Simulation summary

crystal & symmetry & system & theory & remark & result & measured \\
\hline
LaPdGeP & P4/nmm & - & DFT-PBEsol & - & lowest optical-branch frequency at the BZ center (negative for an imaginary mode) 57.90 cm⁻¹; phonon-limited in-plane resistivity ρ_ab at 300 K 35.09 uOhm cm; phonon-limited electrical resistivity ρ_c at 300 K 109.8 uOhm cm; electron-phonon coupling parameter 0.480; electron mean free path at 300 K 4.079 nm & - \\
Au (gold) & - & -1.5% uniaxial strain parallel to [001] & DFT-PBEsol & doubtful: the k-mesh, or the interpolation on it, may be too coarse & atomic volume 17 Å^3/atom & unstrained Au (Fm-3m): volume = 16.88 Å³/atom (293 K, diffraction) \\